DFT results

strontium vanadium oxide SrV4O10 (space group P-1)
functional: HSE06
computed band gap: 2.69 eV

CuScSe2 (space group C2/m)
functional: HSE06
computed band gap: 1.53 eV

Cu12RuO4(PO4)3 (space group Cm)
functional: HSE06
computed band gap: 0.76 eV

monoclinic zinc tungstate
functional: HSE06
computed band gap: 4.41 eV

ordered Hf0.5Zr0.5Ru (space group Fm-3m)
functional: r²SCAN
computed band gap: 0.00 eV

magnesium sulphide (space group F-43m)
functional: HSE06
computed band gap: 4.53 eV

BaLa2O4 (space group Pnma)
functional: r²SCAN
computed band gap: 3.59 eV

CaPb(BO3)2 (space group R-3)
functional: DD-r2SCANH with spin-orbit coupling
computed band gap: 4.86 eV

ordered CdTe0.25Se0.75 (space group P-43m)
functional: HSE06
computed band gap: 1.40 eV

barium indium oxide Ba8In8O19 (space group Cm)
functional: DD-r2SCANH with spin-orbit coupling
computed band gap: 3.32 eV

alacranite (As8S9) (space group P2/c)
functional: evGW0
computed band gap: 2.99 eV

PbCu7In8Te16 (space group I-4)
functional: HSEsol
computed band gap: 0.00 eV

B3 beryllium selenide
functional: HSE06
computed band gap: 3.47 eV
lab value: band gap = 4.2 eV

K2SiP2 (space group Ibam)
functional: HSE06
computed band gap: 1.97 eV

inverse trirutile Mn2TeO6 (space group P4_2/mnm)
functional: HSE06
computed band gap: 2.37 eV

zabuyelite (lithium carbonate)
functional: GW (G0W0@r2SCAN)
computed band gap: 9.59 eV
lab value: optical gap = 7.5 eV (roughly, between 7.1 and 7.6 eV by the onset's assumed shape, at 295 K, by reflection electron energy loss spectroscopy)